First-principles data

GaZnSc2(110) surface (space group Fm-3m), 11.7 Å thin film by HISS -> calculated band gap 0.00 eV
PdTe, film with its surfaces parallel to the (11-20) planes, about 10 Å thick, with nickel in place of the outermost palladium by TM -> calculated band gap 0.00 eV
half-Heusler BiPdYb(110) surface, 9.4 Å thin film by DFT (PBEsol) -> calculated band gap 0.00 eV
Fe3Pt2Ni (space group C2/m), (100) surface, 12.8 Å film by hybrid DFT (HSE06) -> calculated band gap 0.00 eV
MgCN2 (space group R-3m), (11-20) surface, 9.8 Å film by DFT-LDA -> calculated band gap 3.60 eV
HgHI (space group P1), sheet, 2 layers by rMGGAC -> calculated band gap 2.57 eV
Pb5SSe3Te(010) surface (space group Cm), 4.3 Å thin film by HISS -> calculated band gap 2.21 eV
AuSbS2 (space group P-1) by HSE12 -> calculated band gap 1.98 eV
Hf4MoGe3 (space group I4/mcm), (101) surface, 4.7 Å film by hybrid DFT (HSE06) -> calculated band gap 0.00 eV
Sc3As2S (space group P-3m1) by optPBE-vdW -> calculated band gap 0.00 eV
FePd2Ni6 (space group C2/m), (010) surface, 7.1 Å film by hybrid DFT (HSE06) -> calculated band gap 0.00 eV
MnCo2Ge (space group I4/mmm) by rev-vdW-DF2 -> calculated band gap 0.00 eV; vs observed: MnCo2Ge (L21 Heusler, Fm-3m): band gap = 0 eV (metallic, no gap)